Relaxed structures from a DFT study of Ti on Mg's site in MgO (Fm-3m)

They can include metastable forms, forms that only their symmetry keeps from distorting, and reference structures, such as a clean host or a free molecule. Many lattices were held, and may come from another functional.

A supercell with the defect (31 Mg, 32 O and 1 Ti atoms, charge +1, net moment 1 μB), relaxed in r2SCAN:
64
Lattice="0 8.3859 0 -8.3859 0 0 0 0 8.3859" pbc="T T T"
O -6.292 0 0
Mg -4.193 0 0
O -2.094 0 0
Ti 0 0 0
Mg -6.271 2.116 0
O -4.193 2.092 0
Mg -2.115 2.116 0
O 0 2.094 0
O -6.294 4.193 0
Mg -4.193 4.193 0
O -2.092 4.193 0
Mg 0 4.193 0
Mg -6.271 6.271 0
O -4.193 6.294 0
Mg -2.115 6.271 0
O 0 6.292 0
O 0 0 2.022
Mg -6.255 0 2.115
O -4.193 0 2.094
Mg -2.131 0 2.115
O -6.298 2.089 2.093
Mg -4.193 2.104 2.099
O -2.089 2.089 2.094
Mg 0 2.131 2.116
Mg -6.282 4.193 2.099
O -4.193 4.193 2.096
Mg -2.104 4.193 2.099
O 0 4.193 2.094
O -6.298 6.297 2.093
Mg -4.193 6.282 2.099
O -2.089 6.297 2.094
Mg 0 6.254 2.116
O -6.308 0 4.193
Mg -4.193 0 4.193
O -2.078 0 4.193
Mg 0 0 4.193
Mg -6.284 2.102 4.193
O -4.193 2.091 4.193
Mg -2.102 2.102 4.193
O 0 2.078 4.193
O -6.295 4.193 4.193
Mg -4.193 4.193 4.193
O -2.091 4.193 4.193
Mg 0 4.193 4.193
Mg -6.284 6.284 4.193
O -4.193 6.295 4.193
Mg -2.102 6.284 4.193
O 0 6.308 4.193
Mg -6.255 0 6.271
O -4.193 0 6.292
Mg -2.131 0 6.271
O -6.297 2.089 6.292
Mg -4.193 2.104 6.287
O -2.089 2.089 6.292
Mg 0 2.132 6.27
Mg -6.282 4.193 6.287
O -4.193 4.193 6.29
Mg -2.104 4.193 6.287
O 0 4.193 6.292
O -6.297 6.297 6.292
Mg -4.193 6.282 6.286
O -2.089 6.297 6.292
Mg 0 6.255 6.27
O 0 0 6.364

A supercell with the defect (107 Mg, 108 O and 1 Ti atoms, charge +1, net moment 1 μB), relaxed in r2SCAN:
216
Lattice="0 12.5789 0 -12.5789 0 0 0 0 12.5789" pbc="T T T"
O -10.484 0 0
Mg -8.363 0 0
O -6.289 0 0
Mg -4.216 0 0
O -2.095 0 0
Ti 0 0 0
Mg -10.46 2.119 0
O -8.387 2.094 0
Mg -6.289 2.101 0
O -4.192 2.094 0
Mg -2.118 2.119 0
O 0 2.095 0
O -10.485 4.192 0
Mg -8.38 4.199 0
O -6.289 4.193 0
Mg -4.199 4.199 0
O -2.094 4.192 0
Mg 0 4.216 0
Mg -10.478 6.29 0
O -8.386 6.289 0
Mg -6.289 6.289 0
O -4.193 6.289 0
Mg -2.101 6.289 0
O 0 6.289 0
O -10.485 8.387 0
Mg -8.38 8.38 0
O -6.289 8.386 0
Mg -4.199 8.38 0
O -2.094 8.387 0
Mg 0 8.363 0
Mg -10.46 10.46 0
O -8.387 10.485 0
Mg -6.289 10.478 0
O -4.192 10.485 0
Mg -2.118 10.46 0
O 0 10.484 0
O 0 0 2.019
Mg -10.443 0 2.117
O -8.385 0 2.093
Mg -6.289 0 2.1
O -4.194 0 2.093
Mg -2.135 0 2.117
O -10.49 2.089 2.09
Mg -8.379 2.102 2.099
O -6.289 2.096 2.096
Mg -4.2 2.102 2.099
O -2.089 2.089 2.091
Mg 0 2.136 2.117
Mg -10.477 4.2 2.099
O -8.388 4.191 2.096
Mg -6.289 4.196 2.099
O -4.191 4.191 2.096
Mg -2.102 4.2 2.099
O 0 4.194 2.093
O -10.483 6.29 2.096
Mg -8.383 6.29 2.098
O -6.289 6.29 2.097
Mg -4.195 6.29 2.098
O -2.096 6.289 2.096
Mg 0 6.29 2.1
Mg -10.477 8.379 2.099
O -8.388 8.388 2.096
Mg -6.289 8.384 2.098
O -4.191 8.388 2.096
Mg -2.102 8.379 2.099
O 0 8.385 2.093
Mg 0 10.443 2.117
O -10.49 10.49 2.09
Mg -8.379 10.477 2.099
O -6.289 10.483 2.096
Mg -4.2 10.477 2.099
O -2.089 10.49 2.09
O -10.494 0 4.183
Mg -8.379 0 4.198
O -6.289 0 4.193
Mg -4.2 0 4.198
O -2.085 0 4.183
Mg 0 0 4.218
Mg -10.478 2.101 4.196
O -8.389 2.094 4.191
Mg -6.289 2.099 4.195
O -4.19 2.094 4.191
Mg -2.101 2.101 4.197
O 0 2.085 4.183
O -10.485 4.19 4.191
Mg -8.384 4.195 4.195
O -6.29 4.192 4.193
Mg -4.195 4.195 4.195
O -2.094 4.19 4.191
Mg 0 4.2 4.199
Mg -10.48 6.29 4.195
O -8.387 6.29 4.193
Mg -6.289 6.29 4.195
O -4.192 6.29 4.193
Mg -2.099 6.29 4.195
O 0 6.29 4.193
O -10.485 8.389 4.191
Mg -8.384 8.384 4.195
O -6.29 8.387 4.193
Mg -4.195 8.384 4.195
O -2.094 8.389 4.191
Mg 0 8.379 4.198
Mg -10.478 10.478 4.196
O -8.389 10.485 4.191
Mg -6.289 10.48 4.195
O -4.19 10.485 4.191
Mg -2.101 10.478 4.196
O 0 10.493 4.183
Mg -10.479 0 6.289
O -8.391 0 6.289
Mg -6.289 0 6.289
O -4.188 0 6.289
Mg -2.1 0 6.289
O 0 0 6.289
O -10.486 2.093 6.289
Mg -8.384 2.099 6.29
O -6.29 2.095 6.289
Mg -4.195 2.099 6.29
O -2.093 2.093 6.289
Mg 0 2.1 6.29
Mg -10.48 4.195 6.29
O -8.388 4.191 6.289
Mg -6.289 4.194 6.289
O -4.191 4.191 6.289
Mg -2.099 4.195 6.29
O 0 4.188 6.289
O -10.484 6.289 6.289
Mg -8.385 6.289 6.289
O -6.29 6.289 6.289
Mg -4.194 6.289 6.289
O -2.095 6.289 6.289
Mg 0 6.289 6.289
Mg -10.48 8.384 6.289
O -8.388 8.388 6.289
Mg -6.289 8.385 6.289
O -4.191 8.388 6.289
Mg -2.099 8.384 6.289
O 0 8.39 6.289
O -10.486 10.486 6.289
Mg -8.384 10.48 6.289
O -6.29 10.484 6.289
Mg -4.195 10.48 6.289
O -2.093 10.486 6.289
Mg 0 10.479 6.289
O -10.494 0 8.396
Mg -8.379 0 8.38
O -6.289 0 8.386
Mg -4.2 0 8.38
O -2.085 0 8.396
Mg 0 0 8.362
Mg -10.478 2.101 8.383
O -8.389 2.094 8.388
Mg -6.289 2.099 8.384
O -4.19 2.094 8.387
Mg -2.101 2.101 8.383
O 0 2.085 8.396
O -10.485 4.19 8.388
Mg -8.384 4.195 8.384
O -6.29 4.192 8.386
Mg -4.195 4.195 8.384
O -2.094 4.19 8.388
Mg 0 4.2 8.381
Mg -10.48 6.289 8.384
O -8.387 6.289 8.386
Mg -6.289 6.289 8.384
O -4.192 6.289 8.386
Mg -2.099 6.289 8.384
O 0 6.289 8.386
O -10.485 8.389 8.387
Mg -8.384 8.384 8.384
O -6.29 8.387 8.386
Mg -4.195 8.384 8.384
O -2.094 8.389 8.387
Mg 0 8.379 8.38
Mg -10.478 10.478 8.382
O -8.389 10.485 8.387
Mg -6.289 10.48 8.384
O -4.19 10.485 8.387
Mg -2.101 10.478 8.382
O 0 10.493 8.396
Mg -10.443 0 10.462
O -8.385 0 10.486
Mg -6.289 0 10.478
O -4.194 0 10.486
Mg -2.135 0 10.462
O -10.49 2.089 10.489
Mg -8.379 2.102 10.48
O -6.289 2.096 10.483
Mg -4.2 2.102 10.48
O -2.089 2.089 10.488
Mg 0 2.136 10.462
Mg -10.477 4.2 10.48
O -8.388 4.191 10.483
Mg -6.289 4.195 10.48
O -4.191 4.191 10.483
Mg -2.102 4.2 10.48
O 0 4.194 10.486
O -10.483 6.289 10.483
Mg -8.383 6.289 10.48
O -6.289 6.289 10.482
Mg -4.195 6.289 10.48
O -2.096 6.289 10.483
Mg 0 6.289 10.478
Mg -10.477 8.379 10.479
O -8.388 8.388 10.483
Mg -6.289 8.383 10.48
O -4.191 8.388 10.483
Mg -2.102 8.379 10.479
O 0 8.385 10.486
Mg 0 10.443 10.462
O -10.49 10.49 10.488
Mg -8.379 10.477 10.479
O -6.289 10.483 10.483
Mg -4.2 10.477 10.479
O -2.089 10.49 10.488
O 0 0 10.56

A supercell with the defect (31 Mg, 32 O and 1 Ti atoms, charge +1, net moment 1 μB), relaxed in HSE06 with r2SCAN's correction to the forces for the k-mesh:
64
Lattice="0 8.3936 0 -8.3936 0 0 0 0 8.3936" pbc="T T T"
O -6.305 0 0
Mg -4.197 0 0
O -2.089 0 0
Ti 0 0 0
Mg -6.276 2.118 0
O -4.197 2.093 0
Mg -2.118 2.118 0
O 0 2.089 0
O -6.301 4.197 0
Mg -4.197 4.197 0
O -2.093 4.197 0
Mg 0 4.197 0
Mg -6.276 6.276 0
O -4.197 6.301 0
Mg -2.118 6.276 0
O 0 6.305 0
O 0 0 2.019
Mg -6.26 0 2.117
O -4.197 0 2.095
Mg -2.134 0 2.117
O -6.303 2.091 2.096
Mg -4.197 2.106 2.102
O -2.091 2.091 2.095
Mg 0 2.134 2.117
Mg -6.288 4.197 2.102
O -4.197 4.197 2.097
Mg -2.106 4.197 2.102
O 0 4.197 2.095
O -6.303 6.303 2.096
Mg -4.197 6.288 2.102
O -2.091 6.303 2.096
Mg 0 6.26 2.117
O -6.314 0 4.197
Mg -4.197 0 4.197
O -2.08 0 4.197
Mg 0 0 4.197
Mg -6.29 2.104 4.197
O -4.197 2.093 4.197
Mg -2.104 2.104 4.197
O 0 2.08 4.197
O -6.301 4.197 4.197
Mg -4.197 4.197 4.197
O -2.093 4.197 4.197
Mg 0 4.197 4.197
Mg -6.29 6.29 4.197
O -4.197 6.301 4.197
Mg -2.104 6.29 4.197
O 0 6.314 4.197
Mg -6.26 0 6.276
O -4.197 0 6.298
Mg -2.134 0 6.276
O -6.303 2.091 6.298
Mg -4.197 2.106 6.292
O -2.091 2.091 6.298
Mg 0 2.134 6.276
Mg -6.288 4.197 6.292
O -4.197 4.197 6.296
Mg -2.106 4.197 6.292
O 0 4.197 6.298
O -6.303 6.303 6.298
Mg -4.197 6.288 6.292
O -2.091 6.303 6.298
Mg 0 6.26 6.276
O 0 0 6.375

A supercell with the defect (31 Mg, 32 O and 1 Ti atoms, charge +1, net moment 1 μB), relaxed in PBEsol with r2SCAN's correction to the forces for the k-mesh:
64
Lattice="0 8.4158 0 -8.4158 0 0 0 0 8.4158" pbc="T T T"
O -6.323 0 0
Mg -4.208 0 0
O -2.093 0.001 0
Ti 0 0 0
Mg -6.297 2.12 0
O -4.208 2.098 0
Mg -2.12 2.12 0
O -0.001 2.093 0
O -6.318 4.208 0
Mg -4.208 4.208 0
O -2.098 4.208 0
Mg 0 4.208 0
Mg -6.296 6.296 0
O -4.208 6.318 0
Mg -2.12 6.297 0
O 0 6.323 0
O 0 0.001 2.017
Mg -6.278 0 2.12
O -4.208 0 2.1
Mg -2.138 0 2.12
O -6.32 2.096 2.101
Mg -4.208 2.111 2.106
O -2.096 2.096 2.101
Mg 0 2.138 2.12
Mg -6.305 4.208 2.106
O -4.208 4.208 2.103
Mg -2.111 4.208 2.106
O 0 4.208 2.1
O -6.32 6.32 2.101
Mg -4.208 6.305 2.106
O -2.096 6.32 2.101
Mg 0 6.278 2.12
O -6.333 0 4.208
Mg -4.208 0 4.208
O -2.084 0 4.208
Mg 0 0 4.208
Mg -6.307 2.109 4.208
O -4.208 2.098 4.208
Mg -2.109 2.109 4.208
O 0 2.084 4.208
O -6.318 4.208 4.208
Mg -4.208 4.208 4.208
O -2.098 4.208 4.208
Mg 0 4.208 4.208
Mg -6.307 6.307 4.208
O -4.208 6.318 4.208
Mg -2.109 6.307 4.208
O 0 6.333 4.208
Mg -6.278 0 6.296
O -4.208 0 6.316
Mg -2.138 0 6.296
O -6.32 2.096 6.315
Mg -4.208 2.111 6.31
O -2.096 2.096 6.315
Mg 0 2.138 6.296
Mg -6.305 4.208 6.31
O -4.208 4.208 6.313
Mg -2.111 4.208 6.31
O 0 4.208 6.316
O -6.32 6.32 6.315
Mg -4.208 6.305 6.31
O -2.096 6.32 6.315
Mg 0 6.278 6.296
O -0.001 0 6.398
